First-principles data

DFT-HSE06 gives LiSr4BiTe3 in Pnma a calculated minimum direct band gap of 1.85 eV and a calculated Eg^SOC of 1.38 eV.
DFT-r2SCAN predicts that Cd₆OHS₅Cl in P2₁/m, No. 11 has a r2SCAN electronic dielectric constant of 4.91.
DFT-r2SCAN predicts that Ta₅Ti₁₆LiC₁₄O₉ in P1, No. 1 has a cell volume per atom of 10.3 A^3/atom.
DFT-r2SCAN gives Zn₂MgAs₂ in P3̄m1, No. 164 a magnetization M of 0.00 μB per atom.
DFT-r2SCAN predicts that Cs6Rb3Al3H4F14 in Immm has a cell volume per atom of 18.4 A^3/atom.
DFT-r2SCAN predicts that a (100) slab of Ni₂₀Mo₃B₆ in C2/m, No. 12 (NM calculation) has a surface energy γ of 2.56 J m⁻².
DFT-r2SCAN predicts that GaFeRh₂ in P4/mmm, No. 123 has a magnetization M of 0.00 μB per atom.
DFT-r2SCAN predicts that VFe₂Si in P4₂/mmc, No. 131 has a modulus of rigidity of 110 GPa and an E-modulus of 274 GPa.
DFT-r2SCAN gives a (210) slab of AlRh₂Na in Fm3̄m, No. 225 a work function φ of 2.02 eV.
DFT-r2SCAN gives LaIr5 in P6/mmm an E_form of -0.31 eV atom⁻¹.
In experiments on YCI (C2/m), the volume is 24.03 Å³/atom (diffraction). rev-vdW-DF2 predicts that YCI in C2/m, No. 12 has a cell volume per atom of 24.4 A^3/atom.
DFT-r2SCAN predicts that Sr₅GdYAlB₆O₁₈ in P1, No. 1 has a bulk modulus B of 73 GPa.
DFT-r2SCAN predicts that Zr₁₈O₄N₁₇ in C2/m, No. 12 has a bulk modulus B of 181 GPa.
r2SCAN+rVV10 predicts that Be₃ZnSe₄ in I4̄2m, No. 121 has a mass density of 4.61 g cm⁻³, an energy relative to competing phases of 13 meV/atom and an atomization energy per atom of 3.91 eV atom⁻¹.
DFT-r2SCAN gives Pb2GeO6 in P321 a bulk modulus B of 161 GPa.
r2SCAN+rVV10 gives a (111̄) slab of Bi₂Mg₃O₁₀H₄ in Cm, No. 8 (remark: may be polar) a surface energy γ of 1.06 J m⁻².
HSE06 with spin-orbit coupling where it matters, over all directions gives InAuHf in F4̄3m, No. 216 (carriers: electrons) a conduction-band effective mass of 0.37 m0.
the study of a defect (r2SCAN, along one configuration coordinate) predicts that As at the Se position in Be₄TeSe₃ in I4̄2m, No. 121 has a RT width of the acceptor PL band of 0.40 eV and a defect Huang-Rhys factor S of 7.9.
DFT-HSE06 gives InAs₂O₆ in P2₁/c, No. 14 a magnetization M of 0.00 μB per atom.
r2SCAN+rVV10 gives the (201) surface of Se2S in C2 a surface energy γ of 0.24 J m⁻².
DFT-r2SCAN predicts that the (110) surface of Ba4Ag3Si20 in Pm-3n has a surface energy γ of 0.86 J m⁻².
DFT-r2SCAN gives a (110) slab of BeNi₆Nb in Pm3̄m, No. 221 a surface energy γ of 2.62 J m⁻².
DFT-r2SCAN predicts that In₃GeO₆ in Cmc2₁, No. 36 has a cell volume per atom of 12.9 A^3/atom.
r2SCAN+rVV10 predicts that a (011̄3) slab of Hf₂KAs₃ in P3̄m1, No. 164 has a surface energy γ of 0.77 J m⁻².